Calculated properties

r²SCAN+rVV10 predicts that Rb3In2Sb3 [Cmcm, orthorhombic] has an atomic volume of 37 A^3/atom.
OFR2 gives VFeSb [P63/mmc, hexagonal] an atomic volume of 14 A^3/atom.
r2SCAN predicts that Pt9In2Bi [P4/mmm] has an atomic volume of 17 A^3/atom.
r2SCAN predicts that Co3Pd [P63/mmc, hexagonal] has an atomic volume of 12 A^3/atom.
r2SCAN gives Sr2Ge [Fm-3m, cubic] an atomic volume of 37 A^3/atom. In the lab, Sr2Ge (Pnma) shows a volume of 33.67 Å³/atom (diffraction).
r2SCAN gives Zr3TiFe8 [R3m] an atomic volume of 15 A^3/atom.
r²SCAN+U predicts that Ca3V2Si4O14 [C2/c, monoclinic] has an atomic volume of 12 A^3/atom.
r2SCAN gives Zn2Sn2As3P [C2, monoclinic] an atomic volume of 25 A^3/atom.
r2SCAN gives AuGaO2 [R-3m, rhombohedral] an atomic volume of 12 A^3/atom.
r2SCAN gives FeAlSi [P4mm] an atomic volume of 14 A^3/atom.
r2SCAN gives Ti2Mn [I4/mmm, tetragonal] an atomic volume of 15 A^3/atom.
r2SCAN predicts that Hf2Ga [I4/mcm, tetragonal] has an atomic volume of 20 A^3/atom. When it is measured, the volume is 19.74 Å³/atom (diffraction).
r²SCAN+U+rVV10 predicts that beta-MgMoO4 (nonmagnetic calculation) has an atomic volume of 13 A^3/atom. Measurements on MgMoO4 (C2/m) find a volume of 13.23 Å³/atom (293 K, diffraction).
r²SCAN+U gives Gd3CuO6 [Cmc21, orthorhombic] an atomic volume of 14 A^3/atom.
r²SCAN+rVV10 predicts that Al2Te2Se [Imm2, orthorhombic] has an atomic volume of 30 A^3/atom.
r2SCAN gives CuGaCr4Se8 [F-43m] an atomic volume of 21 A^3/atom.
PBEsol predicts that Cr2C [Pbcn, orthorhombic] has an atomic volume of 10 A^3/atom.
r2SCAN gives Rb2LiAlF6 [Fm-3m, cubic] an atomic volume of 13 A^3/atom.
r²SCAN+rVV10 predicts that Cd2MnTe3 [Imm2, orthorhombic] has an atomic volume of 33 A^3/atom.
r2SCAN predicts that Ho3CuGeS7 [P63, hexagonal] has an atomic volume of 20 A^3/atom.
r2SCAN gives CrTiO4 [P21/c, monoclinic] an atomic volume of 10 A^3/atom.
r2SCAN gives K3Au7 [Cmmm, orthorhombic] (nonmagnetic calculation) an atomic volume of 27 A^3/atom.
r2SCAN gives Pd2B [Pnnm, orthorhombic] an atomic volume of 13 A^3/atom. When Pd2B (Pnnm) is measured, the volume is 12.47 Å³/atom (diffraction).
r²SCAN+rVV10 predicts that BaYSi4N7 [P63mc] has an atomic volume of 12 A^3/atom. As measured, it has a volume of 11.84 Å³/atom (diffraction).